{"formula": "GaB2As3", "sg": "Imm2", "case": "-0.5% biaxial strain in the (001) plane", "xc": "GGA-PBE", "volume [Å³ per atom]": 17}
{"formula": "orthorhombic Pb₄Fe₄Tb₃", "sg": "Immm", "xc": "GGA-PBE", "volume [Å³ per atom]": 22}
{"formula": "cubic GaNi₃", "sg": "Fm3̄m", "xc": "PET-OMat-S (machine-learned potential)", "volume [Å³ per atom]": 11}
{"formula": "orthorhombic Sn₂ZrPb₃O₉", "sg": "Pmm2", "xc": "LAK", "volume [Å³ per atom]": 14}
{"formula": "AuAlSe2", "sg": "P3m1", "xc": "GGA-PBE", "volume [Å³ per atom]": 26}
{"formula": "rhombohedral ordered Ge₀.₇₅Si₀.₂₅", "sg": "R3m", "xc": "LDA", "volume [Å³ per atom]": 22}
{"formula": "rock-salt InN", "sg": "Fm-3m", "case": "+0.8% uniaxial strain along [001]", "observed": "unstrained InN (P63mc): volume = 15.39 Å³/atom (diffraction)", "xc": "GGA-PBE", "volume [Å³ per atom]": 13}
{"formula": "NiAs-type titanium monosulfide", "case": "+0.8% uniaxial strain parallel to [0001]", "observed": "unstrained TiS (P63/mmc): volume = 15.18 Å³/atom (diffraction)", "xc": "PET-OMat-S (machine-learned potential)", "volume [Å³ per atom]": 15}
{"formula": "rhombohedral Co₆FeMnSi₈", "sg": "R3", "xc": "GGA-PBEsol", "volume [Å³ per atom]": 11}
{"formula": "Zr6SiGeO16", "sg": "C2", "xc": "GGA-PBE", "volume [Å³ per atom]": 11}
{"formula": "SnS2", "sg": "P42/mnm", "xc": "PBE+D3", "volume [Å³ per atom]": 24}
{"formula": "rhombohedral Ti₂CNb", "sg": "R3̄m", "case": "at p = 2 GPa", "xc": "PET-OMat-S (machine-learned potential)", "volume [Å³ per atom]": 14}
{"formula": "NiAs-type vanadium phosphide", "observed": "volume = 13.62 Å³/atom (diffraction)", "xc": "GGA-PBEsol", "volume [Å³ per atom]": 13}
{"formula": "orthorhombic MoScLa₂", "sg": "Pmm2", "xc": "LDA", "volume [Å³ per atom]": 23}
{"formula": "ZrTi3O8", "sg": "P-4m2", "xc": "PET-OMAD-S (machine-learned potential)", "volume [Å³ per atom]": 12}
{"formula": "w-boron nitride", "sg": "P6₃mc", "observed": "BN (F-43m): volume = 5.91 Å³/atom (diffraction)", "xc": "LDA", "volume [Å³ per atom]": 6}